NiCo2Ta2Si (C2/m) by r2SCAN → total magnetic moment per atom 0.22 μB per atom
Mg3H(BH4)5 (Cc) by r2SCAN → volume per atom 10.4 Å^3/atom
ZrFe3Sr4O12 (R-3) by r2SCAN+U → crystallographic density Dx 5.49 g/cm3, formation energy with respect to competing phases 26 meV atom⁻¹
CdHg2Te3 (Cmc21) by r2SCAN+rVV10 → shear elastic modulus 13 GPa, modulus of elasticity in tension 35 GPa
MoAl2PtO6 (Cmmm) by r2SCAN → crystallographic density Dx 7.61 g/cm3, E_coh 5.79 eV atom⁻¹, DOS at the Fermi level 0.119 per eV per atom
Ag2KGeTe4 (I-42m) by r2SCAN → volume per atom 32.0 Å^3/atom
CuPbO2 (Imma) by r2SCAN → volume per atom 14.2 Å^3/atom
CrAsO3 (P-31c) by r2SCAN+rVV10 → E_form -1.90 eV atom⁻¹
beta-Pu2O3 by r2SCAN → crystallographic density Dx 11.91 g/cm3, E_coh 6.37 eV atom⁻¹ [measured: density 11.47 g/cm³ (β, hexagonal)]
H2N2O6Cl2 (P-1) by r2SCAN+D4 → crystallographic density Dx 1.93 g/cm3
CsLiMoO4 (F-43m) by r2SCAN → crystallographic density Dx 3.34 g/cm3, E_coh 5.07 eV atom⁻¹
PtTi3B4 (Pmmm) by PBE → volume per atom 10.4 Å^3/atom
K3AsS4 (Pnma) by r2SCAN+rVV10 → volume per atom 27.5 Å^3/atom
Eu2Sr2Sb2O (I4/mmm) by the Hubbard-I limit (on PBEsol, with multiplets scaled to measurement) → f-ion oxidation state (Hubbard-I) 2
CrF2 (P21/c) by r2SCAN+U → crystallographic density Dx 3.36 g/cm3, formation energy with respect to competing phases 82 meV atom⁻¹ [measured: CrF2 (monoclinic, P21/c): density 3.79 g/cm³]
Bi4Si3O12 (I-43m), no spin by r2SCAN → E_form -2.02 eV atom⁻¹
Au2Pt2Ca3 (R3) by r2SCAN → E_form -0.86 eV atom⁻¹
Ba2Tl2O5 (Pnma) by r2SCAN → calculated electronic band gap 0.76 eV
Tl4RbF5 (I4/m) by PBE0 → E_form -1.92 eV atom⁻¹
MnO (P63/mmc) by r2SCAN+U → highest hole effective mass in any crystal direction 7.84 m₀, hole density-of-states effective mass 6.72 m₀, splitting between the top two valence bands at the VBM 0.39 eV, minimum splitting between the top two valence bands near the VBM 0.08 eV
Zr3CaBa4O11 (Amm2) by HSE06 → calculated minimum direct energy gap 4.49 eV
corundum-type Ga2O3 by r2SCAN+rVV10 → K0 240 GPa [measured: bulk modulus 220 GPa (powder, synchrotron X-ray diffraction in a diamond-anvil cell)]
NaFeF3 (Cmcm) by r2SCAN+U → crystallographic density Dx 3.85 g/cm3, formation energy with respect to competing phases 5 meV atom⁻¹
W2MnI8 (C2/m) by r2SCAN+U+rVV10 (remark: the magnetic order is undecided) → total magnetic moment per atom 0.00 μB per atom